DFT results

| Formula | Symmetry | System | Theory | Result | measured |
|---|---|---|---|---|---|
| B2 CaPd | - | - | PBEsol, harmonic | lowest Γ-point optical phonon frequency (PBEsol, negative if imaginary) 161 1/cm; GGA-PBEsol frequency of the top Gamma-point phonon excluding the LO shift 161 1/cm; lowest cell-doubling zone-boundary phonon frequency from PBEsol (imaginary frequencies given as negative) 40 1/cm; largest imaginary phonon frequency from PBEsol (shown as negative, 0 if none) 0 1/cm; PBEsol highest phonon frequency ω_max 239 1/cm; ⟨ωph⟩ from PBEsol 123 1/cm | - |
| Cr₂O₃ (chromium(III) oxide) | R3̄c | - | PBEsol, harmonic | lowest Γ-point optical phonon frequency (PBEsol, negative if imaginary) 234 1/cm; GGA-PBEsol frequency of the top Gamma-point phonon excluding the LO shift 643 1/cm; lowest cell-doubling zone-boundary phonon frequency from PBEsol (imaginary frequencies given as negative) 121 1/cm; largest imaginary phonon frequency from PBEsol (shown as negative, 0 if none) 0 1/cm; PBEsol highest phonon frequency ω_max 667 1/cm; ⟨ωph⟩ from PBEsol 406 1/cm | - |
| WO₃ (tungsten(VI) oxide) | R3̄c | - | PBEsol, harmonic | lowest Γ-point optical phonon frequency (PBEsol, negative if imaginary) -260 1/cm; GGA-PBEsol frequency of the top Gamma-point phonon excluding the LO shift 1052 1/cm; lowest cell-doubling zone-boundary phonon frequency from PBEsol (imaginary frequencies given as negative) -174 1/cm; largest imaginary phonon frequency from PBEsol (shown as negative, 0 if none) -260 1/cm; PBEsol highest phonon frequency ω_max 1052 1/cm | - |
| TiH (titanium monohydride) | Fm3̄m | element: H | PBEsol, harmonic | lowest Γ-point optical phonon frequency (PBEsol, negative if imaginary) 932 1/cm; GGA-PBEsol frequency of the top Gamma-point phonon excluding the LO shift 932 1/cm; lowest cell-doubling zone-boundary phonon frequency from PBEsol (imaginary frequencies given as negative) 158 1/cm; PBEsol highest phonon frequency ω_max 962 1/cm | - |
| ZrGe (zirconium monogermanide) | Fm3̄m | - | PBEsol, harmonic | lowest Γ-point optical phonon frequency (PBEsol, negative if imaginary) 252 1/cm; GGA-PBEsol frequency of the top Gamma-point phonon excluding the LO shift 252 1/cm; lowest cell-doubling zone-boundary phonon frequency from PBEsol (imaginary frequencies given as negative) 98 1/cm; largest imaginary phonon frequency from PBEsol (shown as negative, 0 if none) 0 1/cm; PBEsol highest phonon frequency ω_max 252 1/cm; ⟨ωph⟩ from PBEsol 181 1/cm | - |
| MgNbC₂O₅ | C2/m | - | PBEsol, harmonic | lowest Γ-point optical phonon frequency (PBEsol, negative if imaginary) -8 1/cm; GGA-PBEsol frequency of the top Gamma-point phonon excluding the LO shift 1832 1/cm; lowest cell-doubling zone-boundary phonon frequency from PBEsol (imaginary frequencies given as negative) -9 1/cm; largest imaginary phonon frequency from PBEsol (shown as negative, 0 if none) -9 1/cm; PBEsol highest phonon frequency ω_max 1834 1/cm | - |
| Pb₃SnTe₄ | R3̄m | - | PBEsol, harmonic | lowest Γ-point optical phonon frequency (PBEsol, negative if imaginary) 39 1/cm; GGA-PBEsol frequency of the top Gamma-point phonon excluding the LO shift 126 1/cm; lowest cell-doubling zone-boundary phonon frequency from PBEsol (imaginary frequencies given as negative) 22 1/cm; largest imaginary phonon frequency from PBEsol (shown as negative, 0 if none) 0 1/cm; PBEsol highest phonon frequency ω_max 127 1/cm; ⟨ωph⟩ from PBEsol 72 1/cm | Sn0.25Pb0.75Te (alloy, Fm-3m): highest zone-centre phonon 35.7 cm⁻¹ (film, 300 K, infrared reflectivity) |
| Tm₂CuNiO₆ | R3 | - | PBEsol, harmonic | lowest Γ-point optical phonon frequency (PBEsol, negative if imaginary) 109 1/cm; GGA-PBEsol frequency of the top Gamma-point phonon excluding the LO shift 605 1/cm; lowest cell-doubling zone-boundary phonon frequency from PBEsol (imaginary frequencies given as negative) 48 1/cm; largest imaginary phonon frequency from PBEsol (shown as negative, 0 if none) 0 1/cm; PBEsol highest phonon frequency ω_max 610 1/cm; ⟨ωph⟩ from PBEsol 325 1/cm | - |
| LiGaH₄ (lithium gallium hydride) | I4₁/a | - | PBEsol, harmonic | lowest Γ-point optical phonon frequency (PBEsol, negative if imaginary) 93 1/cm; GGA-PBEsol frequency of the top Gamma-point phonon excluding the LO shift 1746 1/cm; lowest cell-doubling zone-boundary phonon frequency from PBEsol (imaginary frequencies given as negative) 38 1/cm; largest imaginary phonon frequency from PBEsol (shown as negative, 0 if none) 0 1/cm; PBEsol highest phonon frequency ω_max 1762 1/cm; ⟨ωph⟩ from PBEsol 722 1/cm | - |
| CaGa₂Ge₂ | P3̄m1 | at: A | PBEsol, harmonic | lowest Γ-point optical phonon frequency (PBEsol, negative if imaginary) 44 1/cm; GGA-PBEsol frequency of the top Gamma-point phonon excluding the LO shift 225 1/cm; lowest cell-doubling zone-boundary phonon frequency from PBEsol (imaginary frequencies given as negative) -12 1/cm; largest imaginary phonon frequency from PBEsol (shown as negative, 0 if none) -12 1/cm; PBEsol highest phonon frequency ω_max 231 1/cm; lowest PBEsol phonon frequency at the A point (negative if imaginary) -12 1/cm | - |
| rock-salt cobalt(II) oxide | Fm3̄m | - | PBEsol, harmonic | lowest Γ-point optical phonon frequency (PBEsol, negative if imaginary) 355 1/cm; GGA-PBEsol frequency of the top Gamma-point phonon excluding the LO shift 372 1/cm; lowest cell-doubling zone-boundary phonon frequency from PBEsol (imaginary frequencies given as negative) -110 1/cm; largest imaginary phonon frequency from PBEsol (shown as negative, 0 if none) -110 1/cm; PBEsol highest phonon frequency ω_max 459 1/cm | highest zone-centre phonon 336 cm⁻¹ (at room temperature, by infrared reflectivity, on a single crystal) |
| CsLaCdTe₃ | Cmcm | element: Cs | PBEsol, harmonic | lowest Γ-point optical phonon frequency (PBEsol, negative if imaginary) 19 1/cm; GGA-PBEsol frequency of the top Gamma-point phonon excluding the LO shift 160 1/cm; lowest cell-doubling zone-boundary phonon frequency from PBEsol (imaginary frequencies given as negative) 6 1/cm; largest imaginary phonon frequency from PBEsol (shown as negative, 0 if none) 0 1/cm; PBEsol highest phonon frequency ω_max 165 1/cm; ⟨ωph⟩ from PBEsol 85 1/cm | - |
| MgIr4Al3 | Im-3m | - | PBEsol, harmonic | lowest Γ-point optical phonon frequency (PBEsol, negative if imaginary) 121 1/cm; GGA-PBEsol frequency of the top Gamma-point phonon excluding the LO shift 385 1/cm; lowest cell-doubling zone-boundary phonon frequency from PBEsol (imaginary frequencies given as negative) 95 1/cm; largest imaginary phonon frequency from PBEsol (shown as negative, 0 if none) 0 1/cm; PBEsol highest phonon frequency ω_max 434 1/cm; ⟨ωph⟩ from PBEsol 231 1/cm | - |
| ScAuGe | F-43m | element: Au | PBEsol, harmonic | lowest Γ-point optical phonon frequency (PBEsol, negative if imaginary) 166 1/cm; GGA-PBEsol frequency of the top Gamma-point phonon excluding the LO shift 229 1/cm; lowest cell-doubling zone-boundary phonon frequency from PBEsol (imaginary frequencies given as negative) 62 1/cm; largest imaginary phonon frequency from PBEsol (shown as negative, 0 if none) 0 1/cm; PBEsol highest phonon frequency ω_max 269 1/cm; ⟨ωph⟩ from PBEsol 162 1/cm | - |
| PdH | P3m1 | - | PBEsol, harmonic | lowest Γ-point optical phonon frequency (PBEsol, negative if imaginary) 53 1/cm; GGA-PBEsol frequency of the top Gamma-point phonon excluding the LO shift 1207 1/cm; lowest cell-doubling zone-boundary phonon frequency from PBEsol (imaginary frequencies given as negative) 32 1/cm; largest imaginary phonon frequency from PBEsol (shown as negative, 0 if none) 0 1/cm; PBEsol highest phonon frequency ω_max 1207 1/cm; ⟨ωph⟩ from PBEsol 445 1/cm | - |
| LaCo₂NiB₂ | Cmmm | - | PBEsol, harmonic | lowest Γ-point optical phonon frequency (PBEsol, negative if imaginary) 121 1/cm; GGA-PBEsol frequency of the top Gamma-point phonon excluding the LO shift 560 1/cm; lowest cell-doubling zone-boundary phonon frequency from PBEsol (imaginary frequencies given as negative) 42 1/cm; largest imaginary phonon frequency from PBEsol (shown as negative, 0 if none) 0 1/cm; PBEsol highest phonon frequency ω_max 613 1/cm; ⟨ωph⟩ from PBEsol 278 1/cm | - |
| IrSbAs | P2₁/c | - | PBEsol, harmonic | lowest Γ-point optical phonon frequency (PBEsol, negative if imaginary) 87 1/cm; GGA-PBEsol frequency of the top Gamma-point phonon excluding the LO shift 294 1/cm; lowest cell-doubling zone-boundary phonon frequency from PBEsol (imaginary frequencies given as negative) 55 1/cm; largest imaginary phonon frequency from PBEsol (shown as negative, 0 if none) 0 1/cm; PBEsol highest phonon frequency ω_max 294 1/cm; ⟨ωph⟩ from PBEsol 175 1/cm | - |
| RbNbBr₂Cl₄ | P1̄ | element: Rb | PBEsol, harmonic | lowest Γ-point optical phonon frequency (PBEsol, negative if imaginary) 30 1/cm; GGA-PBEsol frequency of the top Gamma-point phonon excluding the LO shift 338 1/cm; lowest cell-doubling zone-boundary phonon frequency from PBEsol (imaginary frequencies given as negative) 9 1/cm; largest imaginary phonon frequency from PBEsol (shown as negative, 0 if none) 0 1/cm; PBEsol highest phonon frequency ω_max 372 1/cm; ⟨ωph⟩ from PBEsol 133 1/cm | - |
| Na2Pb5Sn | P4/mmm | - | PBEsol, harmonic | lowest Γ-point optical phonon frequency (PBEsol, negative if imaginary) 37 1/cm; GGA-PBEsol frequency of the top Gamma-point phonon excluding the LO shift 155 1/cm; lowest cell-doubling zone-boundary phonon frequency from PBEsol (imaginary frequencies given as negative) 23 1/cm; largest imaginary phonon frequency from PBEsol (shown as negative, 0 if none) 0 1/cm; PBEsol highest phonon frequency ω_max 157 1/cm; ⟨ωph⟩ from PBEsol 77 1/cm | - |
| CoFeO₄ | Cmmm | - | PBEsol, harmonic | lowest Γ-point optical phonon frequency (PBEsol, negative if imaginary) 146 1/cm; GGA-PBEsol frequency of the top Gamma-point phonon excluding the LO shift 766 1/cm; lowest cell-doubling zone-boundary phonon frequency from PBEsol (imaginary frequencies given as negative) 111 1/cm; largest imaginary phonon frequency from PBEsol (shown as negative, 0 if none) 0 1/cm; PBEsol highest phonon frequency ω_max 768 1/cm; ⟨ωph⟩ from PBEsol 447 1/cm | - |
| LaAu₂Al₂ | I4/mmm | element: Au | PBEsol, harmonic | lowest Γ-point optical phonon frequency (PBEsol, negative if imaginary) 67 1/cm; GGA-PBEsol frequency of the top Gamma-point phonon excluding the LO shift 290 1/cm; lowest cell-doubling zone-boundary phonon frequency from PBEsol (imaginary frequencies given as negative) 42 1/cm; largest imaginary phonon frequency from PBEsol (shown as negative, 0 if none) 0 1/cm; PBEsol highest phonon frequency ω_max 300 1/cm; ⟨ωph⟩ from PBEsol 155 1/cm | - |
| MgIn | Pm3̄m | - | PBEsol, harmonic | lowest Γ-point optical phonon frequency (PBEsol, negative if imaginary) 173 1/cm; GGA-PBEsol frequency of the top Gamma-point phonon excluding the LO shift 173 1/cm; lowest cell-doubling zone-boundary phonon frequency from PBEsol (imaginary frequencies given as negative) -23 1/cm; largest imaginary phonon frequency (PBEsol, given as negative, 0 if none) -23 1/cm; PBEsol highest phonon frequency ω_max 202 1/cm | - |
| MgPd₂Sn | Fm3̄m | - | PBEsol, harmonic | lowest Γ-point optical phonon frequency (PBEsol, negative if imaginary) 98 1/cm; GGA-PBEsol frequency of the top Gamma-point phonon excluding the LO shift 248 1/cm; lowest cell-doubling zone-boundary phonon frequency from PBEsol (imaginary frequencies given as negative) 55 1/cm; largest imaginary phonon frequency from PBEsol (shown as negative, 0 if none) 0 1/cm; PBEsol highest phonon frequency ω_max 261 1/cm; ⟨ωph⟩ from PBEsol 138 1/cm | - |
| KScCr₂O₈ | P3̄ | - | PBEsol, harmonic | lowest Γ-point optical phonon frequency (PBEsol, negative if imaginary) 39 1/cm; GGA-PBEsol frequency of the top Gamma-point phonon excluding the LO shift 1024 1/cm; lowest cell-doubling zone-boundary phonon frequency from PBEsol (imaginary frequencies given as negative) -31 1/cm; largest imaginary phonon frequency from PBEsol (shown as negative, 0 if none) -31 1/cm; PBEsol highest phonon frequency ω_max 1036 1/cm | - |
| hexagonal lithium zinc antimonide | P6₃mc | element: Sb | PBEsol, harmonic | lowest Γ-point optical phonon frequency (PBEsol, negative if imaginary) 63 1/cm; GGA-PBEsol frequency of the top Gamma-point phonon excluding the LO shift 262 1/cm; lowest cell-doubling zone-boundary phonon frequency from PBEsol (imaginary frequencies given as negative) 20 1/cm; largest imaginary phonon frequency from PBEsol (shown as negative, 0 if none) 0 1/cm; PBEsol highest phonon frequency ω_max 282 1/cm; ⟨ωph⟩ from PBEsol 153 1/cm | - |
| BaPtSb | P6̄m2 | element: Pt | PBEsol, harmonic | lowest Γ-point optical phonon frequency (PBEsol, negative if imaginary) 57 1/cm; GGA-PBEsol frequency of the top Gamma-point phonon excluding the LO shift 181 1/cm; lowest cell-doubling zone-boundary phonon frequency from PBEsol (imaginary frequencies given as negative) 36 1/cm; largest imaginary phonon frequency from PBEsol (shown as negative, 0 if none) 0 1/cm; PBEsol highest phonon frequency ω_max 186 1/cm; ⟨ωph⟩ from PBEsol 92 1/cm | - |
| Au₂Be₂Si | I4/mmm | element: Au | PBEsol, harmonic | lowest Γ-point optical phonon frequency (PBEsol, negative if imaginary) 74 1/cm; GGA-PBEsol frequency of the top Gamma-point phonon excluding the LO shift 510 1/cm; lowest cell-doubling zone-boundary phonon frequency from PBEsol (imaginary frequencies given as negative) -59 1/cm; largest imaginary phonon frequency from PBEsol (shown as negative, 0 if none) -67 1/cm; PBEsol highest phonon frequency ω_max 566 1/cm | - |
| villiaumite (sodium fluoride) | - | - | PBEsol, harmonic | lowest Γ-point optical phonon frequency (PBEsol, negative if imaginary) 240 1/cm; GGA-PBEsol frequency of the top Gamma-point phonon excluding the LO shift 240 1/cm; lowest cell-doubling zone-boundary phonon frequency from PBEsol (imaginary frequencies given as negative) 141 1/cm; largest imaginary phonon frequency from PBEsol (shown as negative, 0 if none) 0 1/cm; PBEsol highest phonon frequency ω_max 401 1/cm; ⟨ωph⟩ from PBEsol 218 1/cm | highest zone-centre phonon 250.5 cm⁻¹ |
| PrPd₂Sn | Fm3̄m | - | PBEsol, harmonic | lowest Γ-point optical phonon frequency (PBEsol, negative if imaginary) 43 1/cm; GGA-PBEsol frequency of the top Gamma-point phonon excluding the LO shift 150 1/cm; lowest cell-doubling zone-boundary phonon frequency from PBEsol (imaginary frequencies given as negative) -24 1/cm; largest imaginary phonon frequency (PBEsol, given as negative, 0 if none) -34 1/cm; PBEsol highest phonon frequency ω_max 158 1/cm | - |
| BaHoFe₂O₅ | P4/mmm | - | PBEsol, harmonic | lowest Γ-point optical phonon frequency (PBEsol, negative if imaginary) 76 1/cm; GGA-PBEsol frequency of the top Gamma-point phonon excluding the LO shift 522 1/cm; lowest cell-doubling zone-boundary phonon frequency from PBEsol (imaginary frequencies given as negative) 50 1/cm; largest imaginary phonon frequency from PBEsol (shown as negative, 0 if none) 0 1/cm; PBEsol highest phonon frequency ω_max 584 1/cm; ⟨ωph⟩ from PBEsol 268 1/cm | - |
| PaPd₂Ge₂ | I4/mmm | element: Ge | PBEsol, harmonic | lowest Γ-point optical phonon frequency (PBEsol, negative if imaginary) 70 1/cm; GGA-PBEsol frequency of the top Gamma-point phonon excluding the LO shift 294 1/cm; lowest cell-doubling zone-boundary phonon frequency from PBEsol (imaginary frequencies given as negative) 39 1/cm; largest imaginary phonon frequency from PBEsol (shown as negative, 0 if none) 0 1/cm; PBEsol highest phonon frequency ω_max 294 1/cm; ⟨ωph⟩ from PBEsol 139 1/cm | - |
| Mg₂NiPdSb₂ | P4̄m2 | - | PBEsol, harmonic | lowest Γ-point optical phonon frequency (PBEsol, negative if imaginary) 108 1/cm; GGA-PBEsol frequency of the top Gamma-point phonon excluding the LO shift 263 1/cm; lowest cell-doubling zone-boundary phonon frequency from PBEsol (imaginary frequencies given as negative) 64 1/cm; largest imaginary phonon frequency from PBEsol (shown as negative, 0 if none) 0 1/cm; PBEsol highest phonon frequency ω_max 269 1/cm; ⟨ωph⟩ from PBEsol 166 1/cm | - |